IrRbTe2 (space group R-3m)
functional: HSE06
calculated smallest valence-to-conduction band separation at the same k-point: 1.67 eV

NaPH2S4 (space group P21)
functional: r2SCAN
calculated smallest valence-to-conduction band separation at the same k-point: 3.35 eV

AgZnF3 (space group Pm-3m)
functional: HSE06
calculated smallest valence-to-conduction band separation at the same k-point: 4.57 eV

AgRbTe (space group P63/mmc)
functional: HSE06
calculated smallest valence-to-conduction band separation at the same k-point: 1.39 eV

TlVO5Se (space group Pna21)
functional: HSE06
calculated smallest valence-to-conduction band separation at the same k-point: 3.54 eV

KNa2B3O6 (space group C2/c)
functional: r2SCAN
calculated smallest valence-to-conduction band separation at the same k-point: 4.81 eV

KIO2F2 (space group Pca21)
functional: HSE06
calculated smallest valence-to-conduction band separation at the same k-point: 4.82 eV

SiHCl (space group Pnma)
functional: HSE06
calculated smallest valence-to-conduction band separation at the same k-point: 3.36 eV

delta-GaSe (space group P63mc)
functional: HSE06
calculated smallest valence-to-conduction band separation at the same k-point: 1.88 eV
measured: GaSe (P63mc): band gap 3.5 eV (film, 1 layer, 77 K, scanning tunnelling spectroscopy)

AlOBr (space group Pca21)
functional: HSE06
calculated smallest valence-to-conduction band separation at the same k-point: 4.38 eV

AuYO2 (space group P63/mmc)
functional: HSE06
calculated smallest valence-to-conduction band separation at the same k-point: 3.64 eV
calculated E_gap with SO coupling: 3.35 eV
density: 8.02 g/cc
energy relative to competing phases: 30 meV/atom

BaRbP (space group Pnma)
functional: HSE06
calculated smallest valence-to-conduction band separation at the same k-point: 1.90 eV

Nb2O5 (space group I-4)
functional: r2SCAN
calculated smallest valence-to-conduction band separation at the same k-point: 2.86 eV
measured: Nb2O5 (orthorhombic, Pbam): band gap 3.5 eV

CrSe (space group P4/nmm)
functional: HSE06
calculated smallest valence-to-conduction band separation at the same k-point: 1.62 eV

PbTeO3 (space group P21/c)
functional: HSE06
calculated smallest valence-to-conduction band separation at the same k-point: 3.35 eV

MgCaGe (space group Pnma)
functional: HSE06
calculated smallest valence-to-conduction band separation at the same k-point: 0.39 eV

Pb2ThGe2O8 (space group R-3m)
functional: HSE06
calculated smallest valence-to-conduction band separation at the same k-point: 4.73 eV

Cu2KAsS4 (space group I-42m)
functional: HSE06
calculated smallest valence-to-conduction band separation at the same k-point: 1.88 eV